DFT results

We ran LDA+SOC on a 2D form of calcium iodide and found that its calculated smallest direct gap is 3.993 eV.
When ordered AlAs<sub>0.75</sub>P<sub>0.25</sub> [P3m1] is calculated with AM05, the calculated smallest direct gap is 1.698 eV.
When Rb<sub>2</sub>AuCuO<sub>4</sub> [Amm2] is calculated with LDA+U, the calculated smallest direct gap is 1.017 eV.
We ran DFT (PBE) on Pt<sub>3</sub>SeS<sub>5</sub> [P3m1] (remark: doubtful: the gap is so narrow that the bands may be crossed or inverted) and found that its calculated smallest direct gap is 0.676 eV.
We ran HSE06@PBE on ZrWO<sub>5</sub> [Pmm2] (at 10 GPa) and found that its calculated smallest direct gap is 2.643 eV.
When MgAl2S4 [Fd-3m] is calculated with HSE03, the calculated smallest direct gap is 3.312 eV. As measured, MgAl2S4 (Pnma) has a band gap of 4.14 eV (single crystal, 300 K, optical energy gap).
We ran PBE+D3(BJ) on PbSnI<sub>6</sub> [R3] (+0.75% shear strain between [1-100] and [0001]) and found that its calculated smallest direct gap is 0.729 eV.
When ordered Sn<sub>0.0625</sub>Si<sub>0.4375</sub>Ge<sub>0.5</sub> [P-4m2] (+3% shear strain between [001] and [100]) is calculated with B3LYP, the calculated smallest direct gap is 1.411 eV.
When MgAg2SiS4 [I-4] is calculated with HSE06@PBE, the calculated smallest direct gap is 3.133 eV.
We ran DFT (PBE) on Cs<sub>2</sub>Sn<sub>2</sub>Cl<sub>3</sub>Br<sub>3</sub> [Cm] (remark: doubtful: the gap is so narrow that the bands may be crossed or inverted) and found that its calculated smallest direct gap is 0.064 eV. Experiment gives CsSnCl1.5Br1.5 (alloy, Pm-3m) a band gap of 2.26 eV (diffuse reflectance).
When a 2D form of MoSTe (-1% biaxial strain in its plane) is calculated with HSE06@PBE, the calculated smallest direct gap is 2.087 eV.
We ran DFT (PBEsol) on a sheet of Mg2H2O3 (+3% biaxial strain in its plane) and found that its calculated smallest direct gap is 2.780 eV.
We ran DFT (PBE) on a 2D form of tungsten disulfide (+1% biaxial strain in its plane) and found that its calculated smallest direct gap is 1.686 eV.
When RbCaBr<sub>2</sub>I [Pmma] is calculated with AM05, the calculated smallest direct gap is 3.779 eV.
We ran LDA (VWN) on epsilon-indium monoselenide (remark: doubtful: the gap is so narrow that the bands may be crossed or inverted) and found that its calculated smallest direct gap is 0.071 eV. In the lab, it shows a band gap of 1.31 eV (4 K, near-band-edge photoluminescence peak).
We ran AM05 on In<sub>2</sub>GaBAs<sub>4</sub> [I-4] (+2% biaxial strain in the (100) plane, other dimensions held) and found that its calculated smallest direct gap is 0.288 eV.